| formula | symmetry | system | experiment | theory | remark | result |
|---|---|---|---|---|---|---|
| KLa2AuO4 | P-3m1, #164 | - | - | r²SCAN | - | self-trapping energy of the hole polaron 0.66 eV; self-trapped hole level depth 1.45 eV |
| Al8Cr3Te16 | P-3m1 | (0001) surface | - | r2SCAN+rVV10 | - | γ_surf 0.12 J/m2 |
| delafossite CuCoO2 | R-3m, #166 | - | - | r2SCAN+U | - | ρ 6.51 g/cm3; energy relative to the most stable decomposition products -16 meV per atom |
| Ge6Si11 | R-3m, #166 | - | - | HSE06 | - | volume 24.2 Å³/atom |
| Li8TlPb2BiO12 | P2, #3 | - | - | r²SCAN | - | ρ 6.94 g/cm3 |
| half-Heusler ScNiSb | - | - | band gap 0.38 eV (Arrhenius fit of resistivity) | r²SCAN | - | calculated energy gap 0.36 eV |
| BiNb2O6 | Pnma, #62 | - | - | r²SCAN | - | volume 13.0 Å³/atom |
| praseodymium oxyiodide | P4/nmm, #129 | - | - | the study of doping limits (r2SCAN+rVV10, against HSE06's band edges) | - | p-type doping limit above the VBM -0.23 eV; n-type Fermi-level pinning position below the conduction band edge -0.45 eV |
| Sr2MnCu2N(111) slab | Cmmm, #65 | - | - | r²SCAN | - | γ_surf 0.79 J/m2 |
| In2O3 | Pnma | (001) surface | - | r²SCAN | perhaps lowered by a distortion | γ_surf 1.01 J/m2 |
| BaNbO3(010) slab | Cmcm, #63 | - | - | r2SCAN+rVV10 | - | γ_surf 0.63 J/m2 |
| Ba3SiO4 | I4/mcm | - | - | r²SCAN | - | E_f -2.75 eV/atom |
| Mg4Cd3Se2S5(101) slab | I-4m2, #119 | - | - | r²SCAN | - | γ_surf 0.60 J/m2 |
| Cs2AgVTe4 | Fddd, #70 | - | - | r2SCAN+rVV10 | - | ρ 5.02 g/cm3; energy relative to the most stable decomposition products 22 meV per atom; atomization energy per atom 3.21 eV/atom |
| Cs2Ga2O(BO3)2 | P321, #150 | - | - | r²SCAN | - | E_f -2.31 eV/atom |
| SrAu4Zn2 | I4/mmm | (211) surface | - | r²SCAN | - | γ_surf 0.77 J/m2 |
| CaTaO3 | Pnma, #62 | - | - | r²SCAN | - | elastic shear modulus 77 GPa; modulus of elasticity 202 GPa |
| CaGeB2O6 | C2/c | (001) surface | - | r²SCAN | with the H2O and NH3 split | adsorption energy difference (H2O minus NH3) at a metal or metalloid cation site -0.32 eV |
| BaBAsO5(10-10) slab | P3121, #152 | - | - | r²SCAN | - | γ_surf 0.52 J/m2 |
| Al4SiC4(101) slab | Pnnm, #58 | - | - | r²SCAN | - | ionization energy 4.27 eV |
| KNi2O4 | R-3m | - | - | r2SCAN+U | - | ρ 4.19 g/cm3 |
| PdTi7Si16O46(O2) | P2, #3 | (110) facet | - | r²SCAN | - | γ_surf 0.76 J/m2 |
| NiPdIn2 | Fm-3m, #225 | - | - | r²SCAN | - | E_f -0.31 eV/atom |
| B14As3P11 | R3m, #160 | - | - | r2SCAN+rVV10 | - | volume 12.0 Å³/atom |